ScNi2In in Immm by r2SCAN meta-GGA → V/N 15.0 Å³/atom
Zr8Rh3Ni in P422 by DFT (PBEsol) → V/N 18.8 Å³/atom
GeO2 in P21/c by MACE-MPA-0 (machine-learned potential) → V/N 16.6 Å³/atom; vs expt.: GeO2 (P42/mnm): volume 9.26 Å³/atom (diffraction)
Pt2Te in P63/mmc by HSE06 hybrid DFT → V/N 19.3 Å³/atom
Al4Ni5Hf in P4/mmm by HSE06 hybrid DFT → V/N 12.6 Å³/atom
FrCsBr2Cl2 in P-1 by HSE06 hybrid DFT → V/N 45.2 Å³/atom
ordered Sr0.5Ca1.5Si0.5Ge0.5O4 in C2 by DFT (PBEsol) → V/N 13.9 Å³/atom
SnZrO4 in Cmmm, under 2 GPa pressure by PET-OMAD-S (machine-learned potential) → V/N 12.4 Å³/atom
Lu4PbBaO8 in Amm2 by r2SCAN meta-GGA → V/N 14.7 Å³/atom
ZrMgF6 in Fm-3m by r2SCAN meta-GGA → V/N 15.8 Å³/atom
InBN2 in P-4m2, under 4.5 GPa pressure by r2SCAN meta-GGA → V/N 9.8 Å³/atom
half-Heusler TiCoAs in F-43m, at 4 GPa by DFT (PBEsol) → V/N 13.9 Å³/atom
Pb4CaTe5 in I4/mmm by r2SCAN meta-GGA → V/N 34.5 Å³/atom
GaRu3NbTi in Amm2, uniaxial [001] strain of -3% by r2SCAN meta-GGA → V/N 14.4 Å³/atom
SnAuPdZr in F-43m by HSE12s → V/N 18.7 Å³/atom
SrZn2F6 in P-31m by SevenNet-0 (machine-learned potential) → V/N 14.8 Å³/atom